DFT results

GeSiTe3 (space group P-31m) by r²SCAN+rVV10 → modulus of rigidity (G) 13.0 GPa, modulus of elasticity 34.2 GPa, transverse contraction ratio 0.32, density 5.54 g/cm³, incompressibility K 27.8 GPa, universal anisotropy factor AU 2.7
RhMn3La2P4 (space group P-4m2) by r2SCAN → modulus of rigidity (G) 33.2 GPa, modulus of elasticity 87.4 GPa, transverse contraction ratio 0.31, density 6.08 g/cm³, incompressibility K 72.7 GPa, universal anisotropy factor AU 1.4
Al5La3S12 (space group Ia-3d) by r2SCAN → modulus of rigidity (G) 38.1 GPa, modulus of elasticity 98.6 GPa, transverse contraction ratio 0.29, density 3.55 g/cm³, incompressibility K 79.8 GPa, universal anisotropy factor AU 0.06
cesium diuranate (Cs2U2O7) (space group C2/m) by r2SCAN → modulus of rigidity (G) 21.4 GPa, modulus of elasticity 56.6 GPa, transverse contraction ratio 0.33, density 6.48 g/cm³, incompressibility K 43.2 GPa, universal anisotropy factor AU 2.0
C6H6CoNO3P (space group P-1) by r²SCAN+rVV10 → modulus of rigidity (G) 9.2 GPa, modulus of elasticity 23.9 GPa, transverse contraction ratio 0.30, density 2.17 g/cm³, incompressibility K 17.4 GPa, universal anisotropy factor AU 3.2
AgAsO2 (space group C2) by r2SCAN → modulus of rigidity (G) 16.9 GPa, modulus of elasticity 45.5 GPa, transverse contraction ratio 0.34, density 5.35 g/cm³, incompressibility K 47.2 GPa, universal anisotropy factor AU 1.3
La5Sn2As (space group I4/mcm) by r2SCAN → modulus of rigidity (G) 20.6 GPa, modulus of elasticity 53.5 GPa, transverse contraction ratio 0.30, density 6.65 g/cm³, incompressibility K 43.5 GPa, universal anisotropy factor AU 0.56
PuNi3-type Ni3Pr by r2SCAN → modulus of rigidity (G) 48.2 GPa, modulus of elasticity 129 GPa, transverse contraction ratio 0.34, density 8.78 g/cm³, incompressibility K 130 GPa, universal anisotropy factor AU 0.14
Pd5Sb (space group Cmmm) by r2SCAN → modulus of rigidity (G) 42.6 GPa, modulus of elasticity 118 GPa, transverse contraction ratio 0.38, density 11.5 g/cm³, incompressibility K 169 GPa, universal anisotropy factor AU 1.5
Ga3PdCa3Ge2 (space group P-62m) by r2SCAN → modulus of rigidity (G) 46.7 GPa, modulus of elasticity 114 GPa, transverse contraction ratio 0.22, density 5.30 g/cm³, incompressibility K 66.6 GPa, universal anisotropy factor AU 0.25
RhSr2F7 (space group P21/c) by r2SCAN → modulus of rigidity (G) 23.9 GPa, modulus of elasticity 64.0 GPa, transverse contraction ratio 0.34, density 4.92 g/cm³, incompressibility K 65.8 GPa, universal anisotropy factor AU 1.0
In4Mg6Sr (space group P-6m2) by r2SCAN → modulus of rigidity (G) 20.7 GPa, modulus of elasticity 53.1 GPa, transverse contraction ratio 0.29, density 4.13 g/cm³, incompressibility K 41.4 GPa, universal anisotropy factor AU 0.72
FeGa (space group R-3m) by r2SCAN → modulus of rigidity (G) 52.6 GPa, modulus of elasticity 139 GPa, transverse contraction ratio 0.32, density 7.85 g/cm³, incompressibility K 129 GPa, universal anisotropy factor AU 0.61
titanium diselenide (TiSe2) (space group R-3m) by r²SCAN+rVV10 → modulus of rigidity (G) 17.4 GPa, modulus of elasticity 44.6 GPa, transverse contraction ratio 0.29, density 5.01 g/cm³, incompressibility K 29.7 GPa, universal anisotropy factor AU 8.5; vs experimental value: TiSe2 (hexagonal, P-3m1): density 5.26 g/cm³
Ta5B6 (space group Cmmm) by r2SCAN → modulus of rigidity (G) 228 GPa, modulus of elasticity 548 GPa, transverse contraction ratio 0.20, density 13.8 g/cm³, incompressibility K 306 GPa, universal anisotropy factor AU 0.12
Cu3Ni4Ti (space group I4/mmm) by r2SCAN → modulus of rigidity (G) 70.1 GPa, modulus of elasticity 188 GPa, transverse contraction ratio 0.34, density 8.67 g/cm³, incompressibility K 192 GPa, universal anisotropy factor AU 1.6
Ga4Eu3Ge6 (space group C2/m) by r2SCAN → modulus of rigidity (G) 43.1 GPa, modulus of elasticity 104 GPa, transverse contraction ratio 0.21, density 6.85 g/cm³, incompressibility K 60.1 GPa, universal anisotropy factor AU 0.26
RhLa4Se2S (space group P2/m) by r²SCAN+rVV10 → modulus of rigidity (G) 30.4 GPa, modulus of elasticity 79.6 GPa, transverse contraction ratio 0.31, density 6.45 g/cm³, incompressibility K 68.0 GPa, universal anisotropy factor AU 0.71
Co2TaYSb2 (space group Pmn21) by r2SCAN → modulus of rigidity (G) 75.4 GPa, modulus of elasticity 189 GPa, transverse contraction ratio 0.25, density 9.20 g/cm³, incompressibility K 126 GPa, universal anisotropy factor AU 0.30
Mg2Ba2As2O (space group P63/mmc) by r²SCAN+rVV10 → modulus of rigidity (G) 33.6 GPa, modulus of elasticity 83.5 GPa, transverse contraction ratio 0.24, density 4.69 g/cm³, incompressibility K 54.0 GPa, universal anisotropy factor AU 0.27
AlFeRu2 (space group Fm-3m) by r2SCAN → modulus of rigidity (G) 130 GPa, modulus of elasticity 329 GPa, transverse contraction ratio 0.26, density 9.03 g/cm³, incompressibility K 232 GPa, universal anisotropy factor AU 0.26
SnPd6Sb (space group P4/mmm) by r2SCAN → modulus of rigidity (G) 53.1 GPa, modulus of elasticity 144 GPa, transverse contraction ratio 0.35, density 11.3 g/cm³, incompressibility K 162 GPa, universal anisotropy factor AU 0.15
C10H5F4MnO2 (space group P-1) by r²SCAN+rVV10 → modulus of rigidity (G) 4.8 GPa, modulus of elasticity 12.7 GPa, transverse contraction ratio 0.34, density 2.05 g/cm³, incompressibility K 12.6 GPa, universal anisotropy factor AU 2.5
antifluorite diiridium phosphide by r2SCAN → modulus of rigidity (G) 103 GPa, modulus of elasticity 278 GPa, transverse contraction ratio 0.35, density 16.2 g/cm³, incompressibility K 303 GPa, universal anisotropy factor AU 3.7; vs experimental value: density 16.163 g/cm³ (x-ray), bulk modulus 306 GPa (cubic anti-fluorite (CaF2-type), 300 K, synchrotron powder XRD in diamond anvil cell)